First-principles data

Formula, Symmetry, Method, Volume [Å³/atom], experiment
FeNiB₂, Amm2, DFT (r2SCAN), 8.0, -
Gd₁₂Al₁₂O₃₅, Pm, DFT (r2SCAN), 10.5, -
Cd₂BeSe₃, Cmc2₁, r2SCAN+rVV10, 23.9, -
ordered Mg₀.₅Cd₁.₅Sb₄SiBr₈, P3m1, r2SCAN+rVV10, 32.9, -
1T-TiTe₂, -, r2SCAN+rVV10, 27.3, volume = 26.76 Å³/atom (diffraction)
CsTa₂₄Si₆Te₂₄, P4/m, r2SCAN+rVV10, 28.6, -
CsBa₂₀O₂₀, Fmmm, r2SCAN+rVV10, 26.2, -
AgPd₆PtS₈, P4̄, OFR2, 17.5, -
PbMg₂O₄, Fd3̄m, DFT (r2SCAN), 11.9, -
Mg₂ScAl₅Te₅S₆, R3̄m, HSE06+D3, 24.5, -
ZnSiS₃, P1̄, hybrid DFT (HSE06), 23.4, -
Ti₃Cr₂Tc₂, R3̄m, DFT (r2SCAN), 14.7, -
Cs₂Sc₃MgIr₈Al₂Ge₂, I4/mmm, r2SCAN+rVV10, 19.0, -
V5Cu4, I4/mmm, DFT (r2SCAN), 12.7, -
Hf₂O(AsO₄)₂, Cmce, DFT (r2SCAN), 14.2, -
Er₂NiRuSn₂SiTe, P4/nmm, DFT (r2SCAN), 21.1, -